Computed values

compound  symmetry  system  functional  remark  result  experiment
TmFe4Si2  P42/mnm  -  HSEsol  -  calculated band gap 0.00 eV  -
hafnium zirconium titanium nitride (HfZr4TiN6)  Pm, No. 6  V_N^{×} (next to 2 Hf, 1 Ti and 3 Zr), vs. pure elements, 24 atoms/cell  HSE06  doubtful: it includes the strain energy of another functional's geometry  formation energy 3.18 eV  -
Sr4Zr4O11  P1  Ta substituting for Zr (site 4 of 4), 1 in 8  GGA-PBEsol  -  substitution energy 2.26 eV  -
indium gallium zinc oxide (InGaZnO4)  R3m, No. 160  -  GGA-PBEsol  -  calculated smallest direct gap 1.149 eV  InGaZnO4 (R-3m): band gap = 3.27 eV (powder, optical gap)